How well do first-principles methods describe SrCu2Ga (R-3m)?

Volume: calculated: SCAN 20.42 Å³/atom; PBE+D3(BJ) 20.34 Å³/atom; N12 20.48 Å³/atom; the RPA on the volume (on r2SCAN's orbitals) 20.62 Å³/atom; MACE-MPA-0 (machine-learned potential) 21.63 Å³/atom; DFT-PBEsol 20.26 Å³/atom; DFT (r2SCAN) 20.73 Å³/atom; PET-OMat-S (machine-learned potential) 21.19 Å³/atom; DFT-PBE 21.33 Å³/atom; PET-MAD-S 1.6 (machine-learned potential) 20.69 Å³/atom; r2SCAN+rVV10 20.42 Å³/atom | expt.: 20.96 Å³/atom (diffraction)
Lattice constant c: calculated: DFT-PBEsol 15.8 Å; DFT (r2SCAN) 15.95 Å | expt.: 15.925 Å (diffraction)
Lattice constant a: calculated: DFT-PBEsol 4.234 Å; DFT (r2SCAN) 4.244 Å | expt.: 4.271 Å (diffraction)